Simulation summary

According to r2SCAN shifted to the HSE06 gap + spin-orbit coupling, monoclinic Tl<sub>5</sub>AtCl<sub>4</sub> in #12 has a calculated optical absorption onset relative to E<sub>g</sub> of 0.12 eV, an E<sub>onset</sub> (direct absorption, α = 10/μm) of 2.90 eV, an α<sub>dir</sub>(589 nm) of 0.00 per μm and a theoretical maximum power conversion efficiency of a 0.5 μm thick solar cell from direct absorption of 15.4 %.
According to DFT-r2SCAN, cubic TaRuRhAl in #216 has an elastic stiffness constant C<sub>11</sub> of 235 GPa, an elastic stiffness constant C<sub>12</sub> of 238 GPa and an elastic stiffness constant C<sub>44</sub> of 113 GPa.
At the DFT-r2SCAN level, hexagonal GdNi<sub>5</sub> in #191 shows a real part of the relative permittivity at 633 nm of -6.2 and an imaginary permittivity ε″ at 633 nm of 25.
According to DFT-r2SCAN, orthorhombic ScHf<sub>2</sub>NiIr<sub>2</sub>Al<sub>3</sub> in #38 has an interband contribution to ε<sub>2</sub> at 3 eV of 15 and an interband contribution to ε<sub>2</sub> at 5 eV of 11.
According to r2SCAN+rVV10, C18H16Br2N4 in P21/c has an average electron effective mass of 4.60 m0.
At the DFT-r2SCAN level, orthorhombic Zr<sub>4</sub>C<sub>2</sub>As in #63 shows a compression modulus of 171 GPa.
According to DFT-r2SCAN, hexagonal ScZr<sub>3</sub>Ti<sub>2</sub> in #189 has a normalized volume derivative of the magnetic moment, (V/M)(dM/dV) of 3.32 and a B of 84.5 GPa.
At the DFT-HSE06 level, CuPt-ordered InSb<sub>0.5</sub>As<sub>0.5</sub> shows a calculated electronic band gap of 0.00 eV. Measurements on InSb0.5As0.5 (alloy, zinc blende, F-43m) find a band gap of 0.11 eV (film, 5 K, magneto-infrared transmission).
According to DFT-r2SCAN, tetragonal K<sub>2</sub>CaMgF<sub>6</sub> in #123 has an average electron effective mass of 0.55 m0.
According to DFT-r2SCAN, orthorhombic CoBe<sub>2</sub> in #63 has a Fermi-level DOS projected onto Co 3d orbitals (per eV per Co atom) of 0.60.
According to r2SCAN+rVV10, hexagonal FrUSe<sub>2</sub> in #194 has a magnetic moment per atom of 0.75 μ_B/atom.
At the DFT-r2SCAN level, tetragonal Nb<sub>2</sub>Pt<sub>9</sub>Ag in #123 shows an interband contribution to ε<sub>2</sub> at 3 eV of 28 and an interband contribution to ε<sub>2</sub> at 5 eV of 7.3.
At the DFT-r2SCAN level, orthorhombic MgTeO<sub>4</sub> in #30 shows an elastic stiffness constant C<sub>11</sub> of 265 GPa, an elastic stiffness constant C<sub>12</sub> of 82.3 GPa, an elastic stiffness constant C<sub>13</sub> of 60.5 GPa, an elastic stiffness constant C<sub>22</sub> of 238 GPa, an elastic stiffness constant C<sub>23</sub> of 130 GPa and an elastic stiffness constant C<sub>33</sub> of 295 GPa.
At the DFT-r2SCAN level, tetragonal YPd<sub>2</sub>O<sub>4</sub> in #88 shows a reflection dip wavelength λ<sub>dip</sub> of 650 nm and a minimum reflectance of the dip of 14 %.
According to DFT-r2SCAN, Ta2NbIr in P42/mmc has a R at λ = 450 nm of 66 %, a R at λ = 550 nm of 63 %, a R at λ = 633 nm of 62 % and a R at λ = 650 nm of 62 %.
At the DFT-r2SCAN level, Li2YAsO in P4/mmm shows a basal-plane hole effective mass of 0.11 m0 and an effective hole mass along the crystallographic c axis of 25 m0.
According to DFT-HSE06, triclinic Nb<sub>2</sub>O<sub>5</sub> in #2 has a calculated band gap with SOC of 3.76 eV. Measurements on Nb2O5 (phase not stated) find a band gap of 3.4 eV (n-type).
According to r2SCAN+rVV10, cubic Y<sub>2</sub>ZnSe<sub>4</sub> in #227 has a K/μ of 2.47, a longitudinal elastic wave velocity (v<sub>l</sub>) of 4.42 km s⁻¹, a transverse acoustic velocity of 2.26 km s⁻¹, a mean sound velocity v<sub>m</sub> of 2.54 km s⁻¹, a θ<sub>Debye</sub> of 253 K and a minimal lattice thermal conductivity (k<sub>min</sub>) of 0.56 W/m·K.
According to DFT-r2SCAN, Mn2AlSi in I4/mmm has a principal EFG component V<sub>zz</sub> at the Mn site of 4.96 ×10²¹ V/m², a Mn quadrupolar asymmetry parameter η<sub>Q</sub> of 0.00, a magnitude of C<sub>Q</sub>(Mn) of 39.6 MHz, a frequency of the uppermost Mn NQR line of 11.9 MHz, a principal EFG component V<sub>zz</sub> at the Al site of -2.04 ×10²¹ V/m² and an Al quadrupolar asymmetry parameter η<sub>Q</sub> of 0.00.
At the r2SCAN+U level, trigonal Fe<sub>2</sub>O(CO<sub>3</sub>)<sub>2</sub> in #150 shows a K/μ of 1.83, a longitudinal elastic wave velocity (v<sub>l</sub>) of 2.99 km s⁻¹, a transverse acoustic velocity of 1.68 km s⁻¹, a mean sound velocity v<sub>m</sub> of 1.87 km s⁻¹, a θ<sub>Debye</sub> of 213 K and a minimal lattice thermal conductivity (k<sub>min</sub>) of 0.52 W/m·K.
According to DFT-r2SCAN, tetragonal LaCeH<sub>4</sub> in #123 has a ΔH<sub>f</sub> of -0.70 eV atom⁻¹.
At the r2SCAN+rVV10 level, Rb4BrClF2 in Imma shows an energy spacing of the two uppermost valence bands of 0.10 eV.
At the DFT-r2SCAN level, tetragonal HfAu<sub>4</sub>Zn<sub>3</sub> in #123 shows a R at λ = 450 nm of 54 %, a R at λ = 550 nm of 58 %, a R at λ = 633 nm of 61 % and a R at λ = 650 nm of 62 %.
According to DFT-r2SCAN, tetragonal SrIr<sub>2</sub>GaSn in #129 has an unscreened Drude plasma energy of 3.81 eV, an unscreened plasma energy (minimum over polarisation directions) of 3.13 eV, a lowest plasmon energy ħω_pl of 13.33 eV, a localised surface plasmon Q factor (−ε<sub>1</sub>/ε<sub>2</sub>) for 633 nm light of 0.12, a solar absorptance of an opaque sample of 42 % and a visible light transmittance of a 10 nm film of 25 %.